triclinic tantalum diphosphide in P$\bar{1}$ by HSE06 → average volume per atom 15.7 Å^3/atom
CoPt3O6 in Cmmm, at 2 GPa by MS1 (remark: not the ground state) → average volume per atom 11.1 Å^3/atom
orthorhombic In$_2$Al$_2$N$_3$As in Cmm2, at 4.5 gigapascals by SG4 → average volume per atom 14.8 Å^3/atom
hexagonal WSi2 in P6422 by PBEsol → average volume per atom 13.3 Å^3/atom [experiment: WSi2 (I4/mmm): volume 13.48 Å³/atom (diffraction)]
monoclinic InAl$_4$AsPSb$_3$ in Cm by r2SCAN-L → average volume per atom 26.9 Å^3/atom
ZrCuSn in P-6m2 by optPBE-vdW → average volume per atom 19.3 Å^3/atom
monoclinic Hf$_3$NbAl$_2$ in C2/m by HSEsol → average volume per atom 18.7 Å^3/atom
tetragonal LaCu$_2$HgSi in I4mm by HSE06 → average volume per atom 19.5 Å^3/atom